Computed values

## ScTaInC (scandium tantalum indium carbide) in P63mc, +1.6% biaxial strain in the (0001) plane
LAK results
average DOS within approximately ±0.2 eV of the Fermi level: 0.227 states/eV per atom

## ordered Ga0.75Al0.25P in Amm2, +2% biaxial strain in the (001) plane
PW91 results
theoretical band gap: 1.34 eV

## ordered ScSbS1.5Te1.5 in Cm
PBE+D3(BJ) results
ρ_calc: 5.061 g/cm^3
mean NN distance: 2.657 Å
a-axis length: 19.59 Å
lattice parameter b: 3.924 Å
c: 7.022 Å
lattice angle β of the conventional cell: 99.02 deg

## CSi3 in P3m1, -1% biaxial strain in the (0001) plane
r²SCAN results
perpendicular strain ε⊥ along the (0001) normal: 0.424 %

## AlB5N6 in R3, at 4 GPa
GFN1-xTB (tight binding) results
volume per atom: 6.7 Å^3/atom

## Bi2Te2S, 2D sheet, +4% biaxial strain in its plane
PBE0@PBE results
theoretical lowest direct band-gap energy E_dir: 2.065 eV

## YVO3 (yttrium vanadium oxide) in Imma
GGA-PBE results
total magnetic moment per atom: 0.40 Bohr magnetons per atom

## In3Ga2AlN6 (indium gallium aluminum nitride) in P3m1, +3% uniaxial strain along [11-20]
GFN1-xTB (tight binding) results
volume per atom: 15.2 Å^3/atom

## Na2InClBr2 in P3m1
PET-MAD-S 1.6 (machine-learned potential) results
G_VRH: 10.59 GPa
VRH Young's modulus: 27.34 GPa
elastic stiffness constant C11: 33.68 GPa
elastic stiffness constant C12: 12.72 GPa
elastic stiffness constant C13: 17.27 GPa
elastic stiffness constant C33: 34.88 GPa

## ordered Cd0.5Zn0.5O in R3m
PET-OMAD-S (machine-learned potential) results
energy per atom referenced to the Cm-ordered phase with 61% unlike pairs: 26.73 meV atom⁻¹

## SiGe3O8 in C2, -1% uniaxial strain along [010]
PET-OMAD-S (machine-learned potential) results
energy relative to the unstrained structure: 0.183 meV atom⁻¹
uniaxial stress (+ tensile, − compressive): -0.381 GPa

## BaMn3O7 in Pmmn
r²SCAN results
largest local spin magnetic moment μ_spin: 2.770 μ_B

## TiCoPtRu in Pmmm
GGA-PBE results
remark: without LO-TO splitting
ω_max(Γ): 237 cm^-1

## ZrNbO4 (zirconium niobium oxide) in P4/mmm, +2.25% shear strain between [110] and [001]
r²SCAN results
theoretical band gap: 0.00 eV

## In4PSb3 in Pmm2, +3.6% uniaxial strain along [001], other dimensions held
MACE-MPA-0 (machine-learned potential) results
energy relative to the unstrained structure: 7.542 meV atom⁻¹
uniaxial stress (+ tensile, − compressive): 1.983 GPa

## K4SnS4 (potassium tin sulfide) in P-43m
revPBE results
average electron effective mass: 0.44 m0

## GaBAs2 in R3m
GGA-PBE results
volume per atom: 18.8 Å^3/atom

## L12 Ag3In, +1.6% biaxial strain in the (111) plane
GGA-PBE results
remark: doubtful
energy relative to the unstrained structure: 1.474 meV atom⁻¹

## intermetallic Mg2AgCd in Fm-3m, -2% uniaxial strain along [111]
GGA-PBEsol results
volume per atom: 18.6 Å^3/atom

## MgNi4S8 (magnesium nickel sulfide) in R-3m
GGA-PBE results
volume per atom: 18.2 Å^3/atom

## HfTi3O8 in Cm, -3.6% biaxial strain in the (001) plane, other dimensions held
GGA-PBEsol results
remark: doubtful
energy relative to the unstrained structure: 47.73 meV atom⁻¹

## ordered MoS1.5Se0.5, 2D sheet
GGA-PBEsol results
remark: doubtful
ionization potential: 5.57 eV

## PbCdTe2 (lead cadmium telluride) in R-3m
PET-MAD-S 1.6 (machine-learned potential) results
volume per atom: 31.5 Å^3/atom

## ordered Na0.5Li0.5TaO3 in R3
GGA-PBE results
remark: without LO-TO splitting
ω_max(Γ): 905 cm^-1

## intermetallic Ir2Pd in I4/mmm, +1.6% biaxial strain in the (001) plane
PBE+SOC results
theoretical band gap: 0.00 eV

## CoTi in Pm-3m
WC results
ΔEf: -0.42 eV/atom
lab value: formation enthalpy -82.6 kJ/mol, or -0.428 eV/atom (298 K, direct synthesis calorimetry)

## BaSr2Ti3O9 (barium strontium titanium oxide) in P4/mmm
GGA-PBEsol results
ΔEf: -3.26 eV/atom

## Hf3AlC in Pm-3m
SevenNet-0 (machine-learned potential) results
ΔEf: -0.65 eV/atom

## ordered Cs0.5Rb0.5AgF3 in I422
revTPSS results
theoretical band gap: 0.00 eV

## anatase TiO2, +1.2% biaxial strain in the (001) plane
Buckingham (force field) results
energy relative to the unstrained structure: 4.243 meV atom⁻¹
average in-plane normal stress (+ tensile, − compressive): 4.915 GPa

## intermetallic FeCoPdNi in Pmmm
GGA-PBE results
total magnetic moment per atom: 1.38 Bohr magnetons per atom
lab value: Fe0.25Co0.25Ni0.25Pd0.25 (alloy, Fm-3m): saturation moment per atom 1.458 μB (50 K, isothermal magnetization curve)

## SnS2 (tin sulfide), 2D sheet
PW91 results
theoretical lowest direct band-gap energy E_dir: 1.862 eV